DFT results

crystal & symmetry & system & theory & result & measured \\
\hline
layered hexagonal AlN & P63/mmc & at 10 GPa & PBEsol & mass density 3.609 g cm⁻³; mean NN distance 1.888 Å; d$_{min}$(Al–any atom) 1.888 Å & AlN (P63mc) at ambient pressure: density 3.3 g/cm³ (ceramic, 99% purity) \\
Ni3Ag3Sn2 & Pmm2 & - & PBEsol & mass density 10.03 g cm⁻³; mean NN distance 2.664 Å; cell parameter a 4.418 Å; lattice constant b 5.616 Å; cell parameter along the c axis 4.920 Å; mean bond length between the Ag site and its 12 nearest neighbours 2.805 Å & - \\
tetragonal NbO$_6$Sr$_2$Zr & No. 123 & - & PBEsol & mass density 5.611 g cm⁻³; mean NN distance 2.187 Å; cell parameter a 4.069 Å; cell parameter along the c axis 8.141 Å; mean bond length between the Zr site and its 6 nearest neighbours 2.049 Å & - \\
cubic Ag$_2$Pb & No. 225 & - & r2SCAN & mass density 9.557 g cm⁻³; mean NN distance 2.879 Å; cell parameter a 6.649 Å; mean bond length between the Ag site and its 4 nearest neighbours 2.879 Å & - \\
orthorhombic Ge$_2$PtSe$_3$ & No. 71 & - & PBEsol & mass density 8.123 g cm⁻³; mean NN distance 2.646 Å; cell parameter a 3.867 Å; lattice constant b 5.421 Å; cell parameter along the c axis 11.26 Å; mean bond length between the Pt site and its 6 nearest neighbours 2.620 Å & - \\
rock-salt PbSe & No. 225 & (110) in-plane biaxial strain of +0.8% & PBEsol & mass density 8.295 g cm⁻³; mean NN distance 3.053 Å; shortest center-to-vertex distance in the Se coordination polyhedron 3.053 Å; maximum distance from Se to its first-shell neighbors 3.074 Å; lattice strain Δd/d$_0$ of the (110) planes -0.588 % & unstrained PbSe (cubic, Fm-3m): density 8.15 g/cm³ \\
cubic Laves phase MgZn$_2$ & - & - & PBEsol & mass density 5.392 g cm⁻³; mean NN distance 2.713 Å; cell parameter a 7.256 Å; mean bond length between the Mg site and its 16 nearest neighbours 3.042 Å & MgZn2 (η', distorted Ni2In (B8_2) type, P21/m): density 4.34 g/cm³ (density from lattice constants, precipitate in Al-Zn-Mg alloy, electron diffraction) \\
B2 ZrRu & Pm-3m & - & PBE & mass density 9.116 g cm⁻³; mean NN distance 2.834 Å; cell parameter a 3.272 Å; mean bond length between the Zr site and its 8 nearest neighbours 2.834 Å & a = 3.253 Å (diffraction) \\
NiPTe3 & R-3 & - & rev-vdW-DF2 & mass density 6.557 g cm⁻³; mean NN distance 2.520 Å; cell parameter a 6.905 Å; cell parameter along the c axis 17.39 Å; mean bond length between the Ni site and its 6 nearest neighbours 2.613 Å & - \\
rhombohedral Ge$_2$N$_4$Si & No. 160 & - & PBEsol & mass density 5.796 g cm⁻³; mean NN distance 1.867 Å; cell parameter a 5.709 Å; cell parameter along the c axis 13.97 Å; average distance from the Si site to its first coordination shell 1.876 Å & - \\
orthorhombic FePd$_2$Pt & No. 69 & opposite spins on successive (100) layers & PBE & mass density 13.05 g cm⁻³; mean NN distance 2.710 Å & - \\
trigonal Te$_2$Zr & No. 164 & - & PBE+D3(BJ) & mass density 6.759 g cm⁻³; mean NN distance 2.888 Å; cell parameter a 3.875 Å; cell parameter along the c axis 6.544 Å; mean bond length between the Zr site and its 6 nearest neighbours 2.888 Å & density 6.38 g/cm³, a = 3.945, c = 6.624 Å \\